Simulation summary

## calcium chloride (Fm-3m, No. 225)
PET-MAD-S 1.6 (machine-learned potential) results
V/N: 25.1 Å3/atom
experiment: CaCl2 (Pnnm): volume = 28.09 Å³/atom (diffraction)

## 2H-SnS2 (P-3m1)
PET-OMat-S+D3(BJ) (machine-learned potential) results
V/N: 22.6 Å3/atom